## Al2Ga2S5Se (#5), +0.75% (001) biaxial strain
r²SCAN results
average volume per atom: 18.4 Å³ per atom

## CdAsP (#5)
GGA-PBEsol results
average volume per atom: 20.6 Å³ per atom

## trigonal BaSi2 (P-3m1)
GGA-PBEsol results
average volume per atom: 24.4 Å³ per atom
measured: volume 25.20 Å³/atom (diffraction)

## FeIrPtGa (#216)
r²SCAN+rVV10 results
average volume per atom: 13.9 Å³ per atom

## FePtNi3 (#44)
EAM (force field) results
average volume per atom: 11.5 Å³ per atom

## W3RuN4 (#42)
r²SCAN results
average volume per atom: 10.4 Å³ per atom

## Cd2AuZn3 (#166), +2% (0001) biaxial strain
SevenNet-l3i5 (machine-learned potential) results
average volume per atom: 18.2 Å³ per atom

## B2 TiRu
GGA-PBEsol results
average volume per atom: 14.1 Å³ per atom
measured: volume 14.42 Å³/atom (diffraction)

## MgGa6Al (P4/mmm), at 2.5 GPa
HSEsol results
average volume per atom: 16.7 Å³ per atom

## Sr2BiTaO6 (#225)
HSE results
average volume per atom: 15.4 Å³ per atom

## ZrTiVN3 (P3m1)
PET-OMat-S (machine-learned potential) results
average volume per atom: 10.2 Å³ per atom

## Li6TaBiO8 (#42)
r²SCAN results
average volume per atom: 9.8 Å³ per atom

## CuAu-ordered GaP0.5As0.5
GGA-PBEsol results
average volume per atom: 21.3 Å³ per atom

## Ca2PdAu3Al2 (#156)
GGA-PBEsol results
average volume per atom: 19.8 Å³ per atom

## BaPtSi3 (#107), -1.5% (001) biaxial strain
WC results
average volume per atom: 19.1 Å³ per atom

## Y3VO6 (#146)
CHGNet 0.3.0 (machine-learned potential) results
average volume per atom: 13.8 Å³ per atom

## Hf4AlC2Te (#187)
rMS-RPBEl results
average volume per atom: 17.0 Å³ per atom

## Ti12CO3N2 (#35), external pressure of 10 GPa
r²SCAN results
average volume per atom: 11.8 Å³ per atom

## SrTl2P2 (#194)
LAK results
average volume per atom: 29.4 Å³ per atom

## Ta3NbW2Cu2 (#25)
MACE-MPA-0 (machine-learned potential) results
average volume per atom: 16.2 Å³ per atom

## VW3Se8 (#25)
GFN1-xTB (tight binding) results
average volume per atom: 18.0 Å³ per atom

## Nb3B4 (Immm)
SevenNet-0 (machine-learned potential) results
average volume per atom: 10.6 Å³ per atom
measured: volume 10.97 Å³/atom (diffraction)

## D022 TaPd3 (#139), external pressure of 10 GPa
EAM (force field) results
average volume per atom: 15.0 Å³ per atom
measured: TaPd3 (I4/mmm) at ambient pressure: volume 15.01 Å³/atom (diffraction)

## PuB12 (plutonium dodecaboride) (#225)
GGA-PBEsol results
average volume per atom: 7.8 Å³ per atom

## CoPdNi2Si4 (Pm), +1.5% biaxial strain in the (001) plane
r²SCAN results
average volume per atom: 12.7 Å³ per atom

## ordered FeCl0.5I2.5 (#38)
r²SCAN+rVV10 results
average volume per atom: 32.0 Å³ per atom

## C6H5NO2 (#2)
HSE06+D3 results
average volume per atom: 9.6 Å³ per atom
measured: volume 9.91 Å³/atom (295 K, diffraction)

## ZrS (zirconium monosulfide) (#194)
GGA-PBEsol results
average volume per atom: 17.1 Å³ per atom
measured: ZrS (P4/nmm): volume 19.88 Å³/atom (diffraction)

## B2 PdAl (#221), [111] axis strained uniaxially by -1%
HISS results
average volume per atom: 14.1 Å³ per atom

## TaCo2 (#227)
AM05 results
average volume per atom: 12.1 Å³ per atom
measured: volume 12.59 Å³/atom (diffraction)

## CSe2 (carbon diselenide) (#164)
optB88-vdW results
average volume per atom: 17.3 Å³ per atom

## CsMg4SbAs2 (P4/mmm)
MACE-MPA-0+D3(BJ) (machine-learned potential) results
average volume per atom: 27.8 Å³ per atom